Calculated properties

Crystal & Symmetry & System & Method & Result & experiment \\
\hline
Cd3NiS4 & Amm2 & - & PET-OMat-S (machine-learned potential) & bulk modulus B 54 GPa & - \\
MoWS4 & Pm & (001) biaxial strain, ε_∥ = +2.25%, ε_⊥ = 0 & PBE+D3(BJ) & lowest q = 0 optical phonon frequency ν_opt (minus sign if imaginary) 141.4 1/cm; mean electronic dielectric constant ε_∞ 12.61; directionally averaged long-wavelength refractive index 3.550 & - \\
yttrium phosphide & F-43m & - & PET-MAD-S 1.6 (machine-learned potential) & volume per atom 31.1 Å3/atom & YP (Fm-3m): volume 22.69 Å³/atom (diffraction) \\
NbMnN & I41md & +2% biaxial strain in the (001) plane & WC & net magnetic moment μ 0.00 μ_B/atom & - \\
MgSnO2 & Pm & at 2.5 GPa & optB88-vdW & m_e* 0.55 m0 & - \\
Ga3PAs2 & P3m1 & - & GFN1-xTB (tight binding) & volume per atom 23.5 Å3/atom & - \\
Li4CaB2O6 & Pnnm & - & HSE06@PBE & calculated energy gap 6.51 eV & - \\
PbSi5C2Ge4 & Pm & - & PBEsol & average nearest-neighbor distance at the 6-coordinate Pb site 2.941 angstrom & - \\